First-principles data

| Formula | Space group | Case | measured | Functional | Remark | Volume [Å³/atom] |
|---|---|---|---|---|---|---|
| CaZrSeO6 | P312 | -0.8% biaxial strain in the (11-20) plane | - | DFT-PBEsol | - | 12.7 |
| powellite (CaMoO4) | - | - | volume 12.98 Å³/atom (diffraction) | DFT (r2SCAN) | - | 13.0 |
| PbHgSeTe | P4mm | - | - | PET-OMat-S (machine-learned potential) | - | 30.6 |
| FeAg3 | Pm-3m | - | - | DFT (r2SCAN) | not the ground state | 16.4 |
| Ag2CdSiSe2Te2 | Pm | - | - | hybrid DFT (HSE06) | - | 28.7 |
| PtNi3Si2 | P-6m2 | at 4.5 GPa | - | WC | - | 11.7 |
| SnGeSe2 | Pm | - | - | rev-vdW-DF2 | - | 25.5 |
| La2Bi4O9 | C2 | - | - | DFT-PBEsol | - | 16.4 |
| MoReTe4 | P-6m2 | at 6 GPa | - | rev-vdW-DF2 | - | 22.6 |
| TbPtSb | F-43m | - | - | PET-OMat-S (machine-learned potential) | - | 24.3 |
| Sn4Si7C | Pm | - | - | PET-OMAD-S (machine-learned potential) | - | 22.0 |
| VMo2S4Te2 | P3m1 | - | - | r2SCAN+D3(BJ) | - | 20.6 |
| NiBiNO | P4/nmm | at 12 GPa | - | DFT (LDA) | - | 11.9 |
| blue gold (AuIn2) | - | - | volume 22.91 Å³/atom (diffraction) | HISS | - | 23.4 |
| Ag2Pd2SbAs | P4mm | - | - | HISS | - | 18.0 |
| Ba2LaSbO6 | R-3 | - | - | rSCAN | - | 16.1 |
| Pb4SnS2Se3 | R-3m | - | - | hybrid DFT (HSE06) | - | 27.8 |
| SrO2 | I4/mmm | uniaxial [100] strain of -1% | unstrained SrO2 (I4/mmm): volume 13.76 Å³/atom (diffraction) | r2SCAN+SOC | - | 13.9 |
| Pd4Cu3Sn2 | C2/m | -1% equibiaxial strain in (100) | - | HISS | - | 14.8 |
| HgInTeI | P3m1 | +0.8% biaxial strain in the (0001) plane | - | optB88-vdW | - | 37.6 |
| C16H4Cl4N4 | P-1 | at 4 GPa | C16H4Cl4N4 (P-1) at ambient pressure: volume 12.89 Å³/atom (296 K, diffraction) | rVV10 | - | 10.6 |
| NS3F | Pc | - | - | HSE06+D3 | - | 21.1 |
| ordered Si1.5Ge0.5C | Cm | +0.75% equibiaxial strain in (001) | - | DFT-PBEsol | - | 13.3 |
| Hf2InTe4 | P2/m | uniaxial [010] strain of +2% | - | hybrid DFT (HSE06) | - | 34.3 |